Calculations on the (110) face of chalcopyrite copper gallium diselenide (film 4.0 angstroms in thickness) with RPBE yield an electron affinity of 3.46 eV. Experimentally, CuGaSe2 (I-42d) has an electron affinity of 4 eV.
Calculations on a nanosheet of ZrSn2S6 (C2/m) (2-layer) with DFT (LDA) yield an IP of 6.77 eV.
Calculations on AlInO3 (R3c) with PBE+D3(BJ) yield an electron band mass of 0.27 m₀.
With PET-OMat-S+D3(BJ) (machine-learned potential), we obtain for neutral Li_{i} in benitoite (BaTiSi3O9) (28-atom simulation cell, with respect to the elemental phases) an E_form of -0.52 eV.
With DFT (LDA), we obtain for the (110) surface of MnCoNi2 (Pmmm) (5.9 Å film) (remark: not the ground state) an average distance from each atom to its closest neighbor of 2.382 Å, a separation of the film's two opposite outermost atomic planes of 4.291 Å and a min. internuclear distance of 2.362 Å.
Calculations on In3Al3P3SbAs2 (P31m) with DFT-PBE yield an atomic volume of 25.8 Å^3/atom.
Calculations on neutral Va_{Al} in AlTaN2O (Cc) (calculated in a cell of 40 atoms) with DFT-PBE yield an average outward breathing displacement of the defect's nearest neighbours of 0.235 Å and a largest displacement of a host atom of 0.380 Å.
Calculations on neutral Va_{Ge} in a sheet of GeSSe (-1% in-plane biaxial strain, 36-atom supercell) with DFT (LDA) yield a max. atomic spin moment m_s of 0.000 μB.
Calculations on a nanosheet of W2Se3Te (Pmc21) (2-layer) with PET-OMat-S+D3(BJ) (machine-learned potential) yield a cleavage energy of 0.58 J m-2.
With DFT (LDA), we obtain for the (100) surface of FeB-type HfSi (Pnma) (6.8 Å film) (remark: doubtful: the k-mesh, or the interpolation on it, may be too coarse) an average DOS within approximately ±0.2 eV of the Fermi level of 0.452 states/eV per atom.
With DFT-r2SCAN, we obtain for NbRuCuAl (Pmmm) an average DOS within approximately ±0.4 eV of the Fermi level of 0.487 states/eV per atom.
Calculations on neutral Sn_{i} in TaSnS4 (P2/m) (calculated in a cell of 24 atoms) with optB88-vdW yield an average DOS within approximately ±0.4 eV of the Fermi level of 0.319 states/eV per atom.
With DFT-PBEsol, we obtain for a neutral Ag-on-Au antisite in AuAgTe4 (P2/c) (24-atom cell, from the pure elements) an E_form of 0.31 eV.
With DFT-PBE, we obtain for Cl_{N} (next to 4 Hf and 2 Zr) in HfZrN2 (Pmma) (1 out of 16) an average DOS within approximately ±0.4 eV of the Fermi level of 0.271 states/eV per atom.
With DFT-PBE, we obtain for neutral Va_{W} in ZrW2 (Fd-3m) (calculated in a cell of 24 atoms) an average DOS within approximately ±0.4 eV of the Fermi level of 0.761 states/eV per atom.
With PET-OMat-S+D3(BJ) (machine-learned potential), we obtain for Sn substituting for Ga in InGaS2 (R3m) (1 in 7) a substitutional energy of 0.84 eV.
With PW91, we obtain for the (010) face of AlBN2 (Pmc21) (film 10.0 angstroms in thickness) (remark: doubtful: it includes the strain energy of another functional's geometry) a γ_surf of 2.74 J m-2.
Calculations on the (100) face of GeTiO4 (Cmmm) (film 6.4 angstroms in thickness) with DFT (LDA) yield an electron affinity of 5.59 eV.
With DFT-PBE, we obtain for Al5PAs4 (Cm) (remark: doubtful: it includes the strain energy of another functional's geometry) a heat of formation of -0.51 eV atom⁻¹.
With DFT-r2SCAN, we obtain for nickel phosphorus trisulfide (NiPS3) (C2/m) (remark: not the ground state) a max. atomic spin moment m_s of 1.402 μB. Experiment gives it an ordered moment of 1.05 μB (monoclinic layered honeycomb, for Ni, quoted from earlier experiment).
Calculations on Ca2Zn2S3Se (P3m1) with HSE06@PBE yield a calculated bandgap of 2.49 eV.
With HSE03, we obtain for willemite-II silicon nitride a calculated largest spacing between adjacent energy levels near the Fermi level of 5.263 eV and a calculated gap between the highest occupied and lowest unoccupied levels of 5.263 eV. As measured, Si3N4 (amorphous) has a band gap of 5.0 eV (298 K).
With PBE+D3(BJ), we obtain for neutral Va_{Se} (next to 3 Ta) in MoTaS2Se2 (P3m1) (calculated in a cell of 24 atoms) an average DOS within approximately ±0.4 eV of the Fermi level of 0.229 states/eV per atom.
With LDA+SOC, we obtain for a sheet of MoSeS (Pm) (1 layer) an electron affinity of 4.27 eV.
With DFT-PBEsol, we obtain for B_{Si} in SiGe3O8 (C2) (1 out of 4) a total spin moment per cell of 1 μB and a max. atomic spin moment m_s of 0.205 μB.
Calculations on the (10-10) face of CoAg (R-3m) (film 5.4 angstroms in thickness) with BLYP yield an average DOS within approximately ±0.2 eV of the Fermi level of 1.178 states/eV per atom, a spin polarisation near the Fermi level of -74.94 % and a max. atomic spin moment m_s of 1.818 μB.
Calculations on the (010) face of Nb2Cr2CN (P21/m) (film 4.6 angstroms in thickness) with DFT-PBEsol (remark: doubtful) yield a work function Φ of 4.06 eV.
With DFT-PBEsol, we obtain for Se_{Sb} in Al4P2AsSb (R3m) (1 out of 4) (remark: doubtful) a total spin moment per cell of 0.001 μB and a max. atomic spin moment m_s of 0.000 μB.
Calculations on FeNiB2 (Amm2) with WC yield an average DOS within approximately ±0.4 eV of the Fermi level of 0.425 states/eV per atom, a spin polarisation near the Fermi level of -2.40 % and a max. atomic spin moment m_s of 1.110 μB.
Calculations on Sn_{Bi} in indium bismuthide (InBi) (P4/nmm) (dopant: Sn, 12.5%) with DFT-PBEsol yield a length of lattice vector a of 4.848 Å, a unit-cell parameter c of 4.872 Å, a ⟨d⟩ from the doped site to its 4 NNs of 3.144 Å and an atomic volume change ΔΩ/Ω_0 of -1.773 %.
Calculations on Zr2N (P42/mnm) with DFT-PBEsol yield a length of lattice vector a of 5.368 Å, a unit-cell parameter c of 3.274 Å, a density ρ of 6.917 g/cm3, an average distance from each atom to its closest neighbor of 2.249 Å and a min. internuclear distance of 2.249 Å.
Calculations on a nanosheet of Sb4Se3Te3 (Pm) (2-layer) with PBE+D3(BJ) yield a cleavage energy of 0.47 J m-2.